DFT-r2SCAN gives PaScTc2 (space group Fm-3m, No. 225) an E_form of -0.36 eV atom⁻¹. r2SCAN+rVV10 predicts that PtRhSI5 (space group P-1, No. 2) has a hole effective mass in the heaviest direction of 3.87 mₑ, an energy separation between the highest and second-highest valence bands at the VBM k-point of 0.28 eV, a minimum energy separation to the next conduction band for states near the CBM of 0.32 eV, a minimum splitting between the top two valence bands near the VBM of 0.10 eV, an electron effective mass along the lightest in-plane direction of 0.67 mₑ and an in-plane electron effective mass anisotropy ratio (max/min) of 6.0. DFT-r2SCAN predicts that SrCuSn2Ge (space group I4mm, No. 107) has a volume of 23.7 Å³/atom. DFT-HSE06 gives GaTeI (space group P3m1, No. 156) a calculated E_g^dir of 1.73 eV. DFT-r2SCAN predicts that Y3ZnC (space group Cmcm, No. 63) has a flat-surface solar absorptance of 51 %, a negative of the ratio of the real to the imaginary part of the permittivity at 532 nm of 0.00, an optical reflectance for 532 nm light of 40 %, a T_vis (daylight, 10 nm thick film) of 42 %, a 532 nm reflectivity contrast between light polarizations of 12 points and an intermediate principal plasma energy normalized to the largest of 0.83. DFT-r2SCAN predicts that Li2BeSi (space group P6_3/mmc, No. 194) has a bulk resistivity at room temperature of 26.1 uOhm cm. DFT-PBE gives Nb2GeH2 (space group I4/mmm, No. 139) a crystal density of 7.58 g/cm³, a signed distance to the hull of all other phases (positive above) of 95 meV atom⁻¹, an energy of cohesion of 4.67 eV atom⁻¹ and an electronic DOS g(E_F) of 0.56 per eV per atom. r2SCAN+rVV10 gives shcherbinaite (V2O5) a CBM effective mass of 2.93 mₑ. DD-r2SCANH with spin-orbit coupling gives HgSiO3 (space group R-3, No. 148) a calculated band gap E_g of 2.17 eV. DFT-HSE06 gives Cs2HfCl6 (space group P-3m1, No. 164) a net spin moment of 0.00 μB/atom. phonons alone in PBEsol, at 300 K gives h-ZrRuAs an electron MFP at room temperature of 1.2 nm. Measurements on NbSbO4 (stibiocolumbite, Pna21) find a refractive index of 2.4588 (single crystal, at 589 nm, greatest principal value). HSE06, of the electrons alone, at long wavelengths predicts that NbSbO4 (space group C2/c, No. 15) has a refr. index of 2.349 and an optical anisotropy Δn of 0.257. DFT-r2SCAN predicts that TaPt2 (space group Cmcm, No. 63) has a calculated band gap E_g of 0.00 eV. r2SCAN+rVV10 predicts that LaSeCl (space group Pnma, No. 62) has a volume of 25.1 Å³/atom. r2SCAN+D4 gives hexagonal Ge2Sb2Te5 (space group P-3m1) a calculated Kane energy E_P of the lowest direct interband transition of 6.59 eV and a calculated offset of the absorption edge above E_g of 0.11 eV. DFT-r2SCAN predicts that KMg2Zn2P3 (space group R-3m, No. 166) has an electronic contribution to the dielectric constant from r2SCAN of 8.49. Experimentally, Pb2GeS4 (P21/c) has a volume of 25.22 Å³/atom (diffraction). r2SCAN+rVV10 gives Pb2GeS4 (space group P21/c) a volume of 25.5 Å³/atom. DFT-r2SCAN predicts that NaVWO6 (space group P1, No. 1) has an energy gain on self-trapping of an excess electron of 0.30 eV and an electron polaron level below the CBM of 1.05 eV. r2SCAN+rVV10 predicts that Pt3Sn2Te2 (space group P-3m1) has a crystal density of 11.56 g/cm³, a signed distance to the hull of all other phases (positive above) of 18 meV atom⁻¹, an energy of cohesion of 4.85 eV atom⁻¹ and an electronic DOS g(E_F) of 0.37 per eV per atom. DFT-HSE06 predicts that ThTe2 (space group Fm-3m) has an electronic dielectric constant of 10.19, a lowest optical phonon frequency ω_opt(Γ) of 109 cm^-1 and a frequency of the highest optical mode at the Γ point (LO–TO splitting included) of 154 cm^-1. r2SCAN, of the electrons alone, at long wavelengths predicts that Nd6Ti8O25 (space group P-1, No. 2) has a refr. index of 2.321 and an optical anisotropy Δn of 0.010. DFT-r2SCAN gives Tl3AsO4 (space group Imm2) a net spin moment of 0.00 μB/atom. r2SCAN, of the electrons alone gives Cu2GeS3 (space group Cmc2_1, No. 36) a refr. index of 3.197 and an optical anisotropy Δn of 0.213. DFT-PBEsol predicts that TiWP2 (space group P63/mmc) has an E_form of -0.92 eV atom⁻¹. r2SCAN+rVV10 predicts that Tl2MgSiSe4 (space group C2, No. 5) has a volume of 28.4 Å³/atom. r2SCAN+rVV10 gives Li3TaO4 (space group C2/m) a crystal density of 5.20 g/cm³ and an energy of cohesion of 5.78 eV atom⁻¹. DFT-r2SCAN predicts that MnPdAs (space group P-62m) has an rms Fermi velocity of 5.01 10⁵ m/s and a majority-spin plasma frequency squared minus minority-spin plasma frequency squared of 8.7 eV². r2SCAN+rVV10 predicts that Sr5Tl4I2 (space group I4/mmm) has a crystal density of 6.63 g/cm³, a signed distance to the hull of all other phases (positive above) of 47 meV atom⁻¹, an energy of cohesion of 2.87 eV atom⁻¹ and an electronic DOS g(E_F) of 0.28 per eV per atom. DFT-HSE06 gives NbO2I (space group P2_1/m, No. 11) a calculated band gap E_g of 1.67 eV. PBEsol, at 300 K with vibrations gives TbAl4 (space group Imma, No. 74) a V(300 K) from PBEsol including phonons of 18.90 Å³/atom. DFT-HSE06 gives SiS2 (space group Pna2_1, No. 33) a calculated E_g^dir of 4.31 eV. a learned potential, at 300 K with vibrations, on a structure that the potential relaxed and DFT didn't predicts that CaCd3Ge4P8 (space group P-4, No. 81) has a volume at room temperature from a machine-learned potential including vibrational effects of 22.92 Å³/atom.